DFT results

Crystal	Space group	Theory	V/N [Å³ per atom]	lab value
triclinic AsBiMgO5	P-1	r2SCAN meta-GGA	13	-
tetragonal AsOSbSr4	I4mm	r2SCAN+rVV10	29	-
rhombohedral As4Ga4SZn	R3m	r2SCAN meta-GGA	22	-
monoclinic IrO6Sr3Zn	C2/c	r2SCAN meta-GGA	14	-
orthorhombic Ca2InN	Cmcm	r2SCAN meta-GGA	22	volume 22.16 Å³/atom (diffraction)
La2MgO4	I4/mmm	r2SCAN meta-GGA	14	-
gamma-selenium(IV) oxide	Pmc21	r2SCAN+rVV10	14	SeO2 (P42/mbc): volume 14.75 Å³/atom (286 K, diffraction)
tetragonal NiO6RhSr2	I4/m	r2SCAN+U	12	-
trigonal BiO6RhTe	P-31c	r2SCAN meta-GGA	13	-
tetragonal Au2Ba5O8	I4/mmm	r2SCAN meta-GGA	18	-
triclinic CuWO4 (copper(II) tungstate)	P-1	r2SCAN meta-GGA	12	volume 11.02 Å³/atom (diffraction)
monoclinic Ba2O21Ta6Te2	C2/m	r2SCAN meta-GGA	15	volume 14.48 Å³/atom (diffraction)
trigonal AlF6LiPd	P-31c	r2SCAN meta-GGA	11	-
orthorhombic O5PTe	Pnma	r2SCAN meta-GGA	13	-
rhombohedral PtSe2 (platinum diselenide)	R-3m	r2SCAN+rVV10	23	PtSe2 (P-3m1): volume 20.18 Å³/atom (diffraction)
triclinic O5SSb	P-1	r2SCAN meta-GGA	14	-
orthorhombic CrS3Sm	Pnma	r2SCAN meta-GGA	19	-
rhombohedral Ca3NaO6Ru	R-3c	r2SCAN meta-GGA	12	-
tetragonal CaSn4Te5	I4/mmm	r2SCAN+rVV10	32	-
monoclinic Ca3MoO6	P21/c	r2SCAN meta-GGA	13	-
tetragonal SrWO4 (strontium tungstate)	P4/nbm	r2SCAN meta-GGA	15	-
Sc4Ti3O12	P1	r2SCAN meta-GGA	11	-
monoclinic Cr2GaO8Rb	C2/m	r2SCAN meta-GGA	16	-
AgSeF6	Fm-3m	r2SCAN meta-GGA	18	-